{"compound": "Sb2CoNiO6", "space_group": "P4mm", "method": "r2SCAN+rVV10", "magnetization M [μB/atom]": 0.1}
{"compound": "Cu2V4O9", "space_group": "P-3c1", "method": "PBE+U", "magnetization M [μB/atom]": 0.3}
{"compound": "La2NiZrO6", "space_group": "P4/mmm", "method": "PBEsol", "magnetization M [μB/atom]": 0.1}
{"compound": "HfVN2", "space_group": "Imm2", "method": "PBE", "magnetization M [μB/atom]": 0.2}
{"compound": "PdFe", "space_group": "Pm-3m", "measured": "Fe0.5Pd0.5 (alloy, Fm-3m): saturation moment per atom = 1.586 μB", "method": "r2SCAN", "remark": "not the ground state", "magnetization M [μB/atom]": 1.8}
{"compound": "YCo6Ni6B6", "space_group": "R-3m", "method": "PBE", "magnetization M [μB/atom]": 0.0}
{"compound": "FeNiB2", "space_group": "Amm2", "system": "-1.5% biaxial strain in the (001) plane", "method": "TPSS", "magnetization M [μB/atom]": 0.3}
{"compound": "Ni2AlFe", "space_group": "P4/mmm", "method": "PW91", "magnetization M [μB/atom]": 0.8}
{"compound": "MoCo2", "space_group": "Fd-3m", "system": "biaxially strained by +2.4% in the (001) plane, cell otherwise fixed", "method": "PBEsol", "magnetization M [μB/atom]": 0.6}
{"compound": "Ba2SrIrO6", "space_group": "Fm-3m", "method": "PBEsol", "remark": "not the ground state", "magnetization M [μB/atom]": 0.3}
{"compound": "NiPSe3", "space_group": "R-3", "method": "rev-vdW-DF2", "remark": "not the ground state", "magnetization M [μB/atom]": 0.2}
{"compound": "LaVZn2", "space_group": "P4/mmm", "method": "PBEsol", "remark": "not the ground state", "magnetization M [μB/atom]": 0.4}